With DFT-PBE, we obtain for Fe3Mn (Pm-3m) (remark: doubtful) a volume of 10.3 Å³/atom.
Calculations on NaYBi6 (P4/mmm) (at 3 GPa) with DFT-PBEsol yield a volume of 27.6 Å³/atom.
Calculations on WTi3Si4 (Pmm2) (at 6 GPa) with DFT-PBEsol yield a volume of 14.0 Å³/atom.
With PET-OMat-S (machine-learned potential), we obtain for CoPd3Ge2Si2 (Pm) (pressure: 6 GPa) a volume of 14.4 Å³/atom.
With DFT-r2SCAN, we obtain for dhcp palladium (P63/mmc) a volume of 15.0 Å³/atom. When Pd (Fm-3m) is measured, the volume is 14.75 Å³/atom (diffraction).
Calculations on Bi2InGaO6 (P-6m2) with SevenNet-0+D3(BJ) (machine-learned potential) yield a volume of 14.5 Å³/atom.
With PET-OMat-S (machine-learned potential), we obtain for TiTaSi2 (Pmm2) a volume of 15.4 Å³/atom.
Calculations on Ge4N4SO (Cm) with DFT-PBE yield a volume of 15.0 Å³/atom.
With DFT-PBEsol, we obtain for Sr2HfTiO6 (I4/m) a volume of 12.6 Å³/atom.
With DFT-PBE, we obtain for Mo3C2P (R32) ((0001) in-plane biaxial strain of -1%) a volume of 11.7 Å³/atom.
Calculations on ordered Zr0.5Ti0.5N (R-3m) with DFT-PBE yield a volume of 10.8 Å³/atom.
Calculations on Na3VP2 (Ibam) with DFT-PBE yield a volume of 21.8 Å³/atom.
Calculations on corundum-type indium sesquioxide with SevenNet-l3i5+D3(BJ) (machine-learned potential) yield a volume of 13.0 Å³/atom. In the lab, it shows a volume of 12.61 Å³/atom (diffraction).
With DFT-PBEsol, we obtain for Pd2GeSi (Pmc21) a volume of 15.4 Å³/atom.
With DFT-PBE, we obtain for AlGaP2 (P3m1) a volume of 20.8 Å³/atom.
Calculations on Mn2FeGe (Ama2) (under uniaxial strain of -4.5% in the [001] direction) with DFT-PBE yield a volume of 11.7 Å³/atom.